Calculated properties

GGA-PBEsol predicts that Al2ZrO5 in Cmcm has a mean clamped-ion dielectric constant of 3.705 and a static refractive index n(0) averaged over directions of 1.925.
AM05 predicts that SiGe2 in P-3m1 has a mean atomic volume of 22.1 Å³ per atom.
GAM predicts that ZnBr3 in C2 has a B_0 of 8 GPa.
EAM (force field) predicts that MoFe2Ni in P4/mmm (at 2.5 GPa) (remark: doubtful: it relaxed to a cell whose proportions differ from the given one's by over 8%) has a lowest ω_opt(Γ) (< 0 if imaginary) of 123.0 1/cm.
r²SCAN gives Li5Ag3 in Cmmm a DOS near E_F (about ±0.2 eV) of 0.325 states/eV per atom.
r²SCAN predicts that tetragonal MoBaO4 (uniaxially strained by +1.6% along [100]) has a unit cell dimension c of 12.70 Å, a mass density of 4.890 g/cm3, an average distance from each atom to its closest neighbor of 1.933 Å, a minimum first-shell coordination distance d_min of Ba of 2.738 Å, a d_max from Ba to its first coordination shell of 2.804 Å and a mean lateral strain ε_lat of -0.610 %. As measured, unstrained MoBaO4 (I41/a) has c = 12.77 Å (powder XRD) and a density of 4.975 g/cm³ (298 K).
GGA-PBEsol gives Sn3Ca2O8 in C2/m (uniaxial [010] strain of +2%, laterally clamped) an energy relative to the unstrained structure of 3.756 meV atom⁻¹ and a uniaxial stress σ (positive in tension) of 4.285 GPa.
mBEEF predicts that AlLiRbCsH6 in P3m1 has a computed bandgap of 3.28 eV.
PET-MAD-S 1.6 (machine-learned potential) gives HfRb2BrI5 in I4mm a mean atomic volume of 41.9 Å³ per atom.
HISS gives SnCa2O4 in Pbam (ε_biax = +3% in the (001) plane, all other strains zero) a computed E_g^dir of 5.370 eV, an energy relative to the unstrained structure of 22.05 meV atom⁻¹ and an average of the two in-plane principal stresses (tension taken as positive) of 8.523 GPa. In the lab, unstrained SnCa2O4 (Pbam) shows a band gap of 5.05 eV.
HSE03+SOC gives IrV5 in Cmmm a computed bandgap of 0.00 eV.
HSE gives ordered NbAs0.125P0.875 in Cmm2 (6 GPa) a mean atomic volume of 15.4 Å³ per atom.
WC gives NbZrSi in Ima2 an E_form of -0.71 eV/atom.
HSE predicts that ordered Rb1.25Na0.75S in Pm has a computed E_g^dir of 2.758 eV.
GGA-PBEsol predicts that ordered Si0.5Sn0.5 in P-4m2 has a lowest ω_opt(Γ) (< 0 if imaginary) of 38.89 1/cm, a direction-averaged lattice contribution to the thermal conductivity at 300 K of 12.34 W/(m K), a κ_lat ⊥ c at 300 K of 15.04 W/(m K) and an isotopically pure lattice thermal conductivity κ_pure at 300 K, averaged over x, y and z of 13.18 W/(m K).
GGA-PBEsol predicts that Ta3Ti in P4/mmm has a mean atomic volume of 17.3 Å³ per atom.
r²SCAN predicts that Al3In3AsN4Sb in Cm has an E_form of -0.39 eV/atom.
HSE gives GaB4N4P in R3m a computed E_g^dir of 1.605 eV.
GGA-PBEsol gives NbCo2Si2 in I4/mmm a (ρλ)_ab of 17.06 10⁻¹⁶ Ω m², a ρλ along the c-axis of 7.809 10⁻¹⁶ Ω m², a Voigt-Reuss-Hill Poisson ratio ν_VRH of 0.276, a longitudinal wave velocity of the polycrystalline aggregate of 7.309 km s⁻¹, a shear sound speed (polycrystalline) of 4.065 km s⁻¹ and a Debye temperature (elastic) of 581.1 K.
HSE gives Pt2Se2ClF3 in P1 a computed bandgap of 2.54 eV.
HSE06+D3(BJ) predicts that PtHf2Se3STe2 in Cm ((001) biaxial strain, ε = +1%) has a computed bandgap of 0.76 eV.
PET-OMat-S (machine-learned potential) gives full-Heusler SnCo2Sc (10 GPa) a mean atomic volume of 14.0 Å³ per atom. As measured, SnCo2Sc (Fm-3m) at ambient pressure has a volume of 14.81 Å³/atom (diffraction).
RS-DDH predicts that AcCsSSe in R3m has a computed bandgap of 4.13 eV.
PET-OMAD-S (machine-learned potential) gives Al2GaPSb2 in P3m1 ((0001) biaxial strain, ε = +3.6%) an energy relative to the unstrained structure of 22.57 meV atom⁻¹ and an average of the two in-plane principal stresses (tension taken as positive) of 3.667 GPa.
HISS predicts that AlCu2BS4 in I-4 (ε_biax = +1.6% in the (001) plane, all other strains zero) has a computed bandgap of 3.52 eV.
HSE12s+SOC predicts that LiSn2I5 in C2 (+1% uniaxial strain along [100]) has a computed bandgap of 1.55 eV.
r²SCAN gives Al2GaP3 in P3m1 (1 GPa) a lowest ω_opt(Γ) (< 0 if imaginary) of 86.48 1/cm, a direction-averaged lattice contribution to the thermal conductivity at 300 K of 55.16 W/(m K), a κ_lat ⊥ c at 300 K of 63.02 W/(m K), a c-axis lattice thermal conductivity at 300 K of 39.45 W/(m K) and an isotopically pure lattice thermal conductivity κ_pure at 300 K, averaged over x, y and z of 56.52 W/(m K).
AM05 predicts that Hf2PdCu3 in P4mm has a DOS near E_F (about ±0.2 eV) of 0.439 states/eV per atom.
optB88-vdW predicts that SrAuSb in P-6m2 has an E_form of -0.93 eV/atom.
r2SCAN+D3(BJ) predicts that ordered In0.5Ga0.5Te in P3m1 ((0001) biaxial strain, ε = -2.4%) has a mean atomic volume of 32.0 Å³ per atom.
r²SCAN predicts that Pb2HgSTe2 in Imm2 has a mean atomic volume of 30.3 Å³ per atom.
vdW-DF3-opt1 predicts that RhIr in P-3m1 has a mean atomic volume of 14.0 Å³ per atom.